First-principles data

At the PBE level, CuZr (Pm-3m) (+1.6% uniaxial strain along [110]) (remark: doubtful) shows a net magnetic moment μ of 0.18 μ_B/atom.

According to LDA, CrO3 (Ama2) (remark: doubtful) has a harmonic average of the effective mass of holes over crystal directions of 2.136 m_0.

At the PBE level, Co21Cd2B6 (Fm-3m) shows a lattice constant a of 10.59 Å.

At the LAK level, VTaNb2N4 (P-6m2) (P-6m2 ordering, 9% unlike pairs) (remark: doubtful: it includes the strain energy of another functional's geometry) shows a total energy minus that of the P3m1 configuration in which 9% of pairs are unlike of 0.087 meV per atom.

At the r2SCAN level, MgZn2Se3 (Pmm2) shows a harmonic average of the effective mass of holes over crystal directions of 0.368 m_0.

According to PBEsol, SrCdF4 (R-3m) (at 4 GPa) has a (V − V0)/V0 of -3.970 %.

At the PBE level, HfCrNbN3 (I4mm) (lattice fixed to that of HfTiNbN3) shows a basal-plane resistivity scaling figure of merit (ρ0λ) of 6.645 10⁻¹⁶ Ω m².

According to PBEsol, Na3F2Cl (C2/m) has a mean electronic dielectric constant ε∞ of 2.178 and a polarization-averaged long-wavelength refractive index of 1.476.

According to SCAN, SrPb (Cmcm) has a N(E) within ~0.2 eV of EF of 0.406 states/eV per atom and a Fermi-surface average of vF of 5.063 10⁵ m/s.

At the PBEsol level, InScO3 (P63/mmc) (-1% biaxial strain in the (0001) plane) shows a strain energy per atom of 3.161 meV per atom and an average in-plane stress (tensile positive) of -3.887 GPa.

According to PBE, Ti2TaWCo8 (R3m) has an atomic volume of 12.3 A^3/atom.

At the optB88-vdW level, La2Ru3Pt3B4 (P6/mmm) ((10-10)-plane biaxial strain: -3%) shows a N(E) within ~0.4 eV of EF of 0.413 states/eV per atom.

At the PBE level, ZrNb7N8 (C2/m) ((010)-plane biaxial strain: +2%) shows a longest N–neighbour distance in the first coordination sphere of 2.416 Å and an out-of-plane strain ε⊥ for the (010) orientation of -1.548 %.

At the r2SCAN+rVV10 level, ZrO2 (Pca2_1) (uniaxial [001] strain of +0.8%) shows a computed Eg (direct) of 4.447 eV. In the lab, unstrained ZrO2 (monoclinic, P21/c) shows a smallest direct gap of 5.3 eV (electron energy loss spectroscopy).

At the r2SCAN+D3(BJ)-ATM level, epsilon-InSe shows an atomic volume of 29.7 A^3/atom.

According to PBE, La2NP (R-3m) ((0001)-plane biaxial strain: +1%) has an atomic volume of 23.1 A^3/atom.

At the LDA level, Fe2CoNiB4 (Pm) shows a lattice constant a of 3.879 Å, a cell parameter along the b axis of 3.005 Å, a lattice parameter c of 5.131 Å, a ρ of 7.567 g/cm3, a ⟨dNN⟩ of 1.941 Å and an angle β between the conventional lattice vectors a and c of 90.63 deg.

At the PET-OMat-S (machine-learned potential) level, Cu4In3Sn (Pmm2) (uniaxial [100] strain of +1%) shows a strain energy per atom of 0.358 meV per atom and an axial stress under uniaxial loading (tensile positive) of 0.597 GPa.

According to PBE0, Mo2SSeTe2 (P3m1) (biaxially strained by +2% in the (0001) plane, cell otherwise fixed) (remark: doubtful) has a computed energy gap of 0.92 eV.

At the LDA level, NbN (P6_3mc) shows a N(E) within ~0.2 eV of EF of 0.295 states/eV per atom and a Fermi-surface average of vF of 3.445 10⁵ m/s.

According to MACE-MPA-0+D3(BJ) (machine-learned potential), VSnS4 (P3m1) has an atomic volume of 19.7 A^3/atom.

At the r2SCAN level, rock salt LiBr (under 6 GPa) shows a melting point of 1635 K. Measurements on LiBr (cubic, Fm-3m) at ambient pressure find a melting point of 825 K.

At the PBEsol level, TiMoC2 (P4/mmm) (remark: without LO-TO splitting) shows an ω_max(Γ) of 635 1/cm.

According to PBEsol, YAlN2 (R3m) has a computed energy gap of 1.72 eV.